According to r2SCAN, ZnLaCd4 (Pmma) (remark: doubtful: it includes the strain energy of another functional's geometry) has a ΔE_f of -0.26 eV/atom.
At the HSE06@PBE level, cesium iodate (R3m) (-1.6% biaxial strain in the (0001) plane) shows a theoretical bandgap of 4.01 eV. As measured, unstrained CsIO3 (R3m) has a band gap of 4.2 eV (powder).
At the PBEsol+D3(BJ) level, germanium(IV) sulfide (P4_12_12) (remark: doubtful: it includes the strain energy of another functional's geometry) shows a ΔE_f of -0.37 eV/atom. Measurements on GeS2 (phase not stated) find a formation enthalpy of -125.4 kJ/mol (298 K).
At the r2SCAN level, Cu3AsS4 (I-42m) (at 3 GPa) shows a volume per atom of 17.5 Å^3/atom. Measurements on Cu3AsS4 (Pmn21) at ambient pressure find a volume of 18.46 Å³/atom (diffraction).
At the HSE06 level, MoAgCl6 (R-3) (+1% uniaxial strain along [1-100]) shows a net magnetization of 0.12 μ_B/atom.
According to PBEsol, Bi4CaSrBa2Cu4 (C2/m) (remark: without LO-TO splitting) has a maximum zone-center phonon frequency (no LO-TO splitting) of 166 cm-1.
At the PBEsol+SOC level, SnAlFe (I4mm) (+2.25% biaxial strain in the (001) plane) shows an average DOS within approximately ±0.2 eV of the Fermi level of 0.209 states/eV per atom, a largest atomic spin magnetic moment of 1.195 μB and a magnitude of the largest atomic orbital magnetic moment of 0.045 μB.
According to LDA, CuNiRh4 (P3m1) (-2.4% uniaxial strain along [0001]) has a net magnetization of 0.18 μ_B/atom.
At the HSE06 level, hexagonal yttrium disilicide (+2% uniaxial strain along [0001], other dimensions held) shows an average DOS within approximately ±0.2 eV of the Fermi level of 0.553 states/eV per atom, an average electron speed at the Fermi level of 7.528 10⁵ m/s, an energy relative to the unstrained structure of 3.032 meV atom⁻¹ and a stress along the uniaxial loading direction (positive for tension) of 2.564 GPa.
According to PBEsol, WSi7C8 (P3m1) has a theoretical bandgap of 0.00 eV.
According to LDA, CrRh3 (Pm-3m) (+3.6% uniaxial strain along [111], other dimensions held) has an average DOS within approximately ±0.2 eV of the Fermi level of 1.066 states/eV per atom, an average electron speed at the Fermi level of 4.465 10⁵ m/s, a spin polarisation in the vicinity of the Fermi level of 35.38 % and a largest atomic spin magnetic moment of 1.977 μB.
According to PBEsol, SnAu2Te3 (Cmc2_1) has an average DOS within approximately ±0.4 eV of the Fermi level of 0.392 states/eV per atom.
At the PBEsol level, Mo3Te4 (R-3) (+1% uniaxial strain along [0001]) shows an energy relative to the unstrained structure of 0.247 meV atom⁻¹ and a stress along the uniaxial loading direction (positive for tension) of 0.347 GPa.
At the SevenNet-0 (machine-learned potential) level, MnRh2In (P4/mmm) (+2% biaxial strain in the (001) plane, other dimensions held) shows an energy relative to the unstrained structure of 13.90 meV atom⁻¹ and a half-trace of the in-plane stress tensor (compression negative) of 6.927 GPa.
According to mBEEF, NbKN2 (Fd-3m) has a volume per atom of 21.2 Å^3/atom.
According to r2SCAN+rVV10, C10H14N4NiO10 (P-1) (at 6 GPa) has a net magnetization of 0.05 μ_B/atom.
According to r2SCAN, Al2InSc4N7 (R-3m) (at 4.5 GPa) has a relative change in volume ΔV/V_0 of -1.933 %.
At the PET-MAD-S 1.6 (machine-learned potential) level, SrPdZnAs2 (I-4m2) shows an elastic tensor component C44 of 14.98 GPa, a Hill-averaged Poisson ratio of 0.365, a speed of sound (longitudinal, polycrystalline) of 3.779 km s⁻¹, a v_t (polycrystal) of 1.741 km s⁻¹ and a θ_D from the mean sound velocity of 213.3 K.
According to PET-MAD-S 1.6 (machine-learned potential), Al3PtTiTa (P-3m1) (P-3m1 order with 62% unlike pairs) has a v_t (polycrystal) of 3.341 km s⁻¹ and a θ_D from the mean sound velocity of 443.5 K.
At the PBEsol level, SrPdSn2 (Cmcm) shows a bulk modulus K of 63 GPa.
According to EAM (force field), Pt2Co3Fe3 (P4mm) (remark: doubtful: it relaxed to a cell whose proportions differ from the given one's by over 8%) has a softest optical mode frequency at q = 0 (negative if unstable) of 79.52 cm-1.
At the HSE06 level, CdCu2GeTe4 (I-4) shows a theoretical bandgap of 0.47 eV.
According to GFN1-xTB (tight binding), B1 indium(III) phosphide (-0.5% biaxial strain in the (001) plane) has an energy relative to the unstrained structure of 0.811 meV atom⁻¹ and a half-trace of the in-plane stress tensor (compression negative) of -1.423 GPa.
According to SevenNet-0 (machine-learned potential), NiNbSi (Imm2) (remark: without LO-TO splitting) has a maximum zone-center phonon frequency (no LO-TO splitting) of 365 cm-1.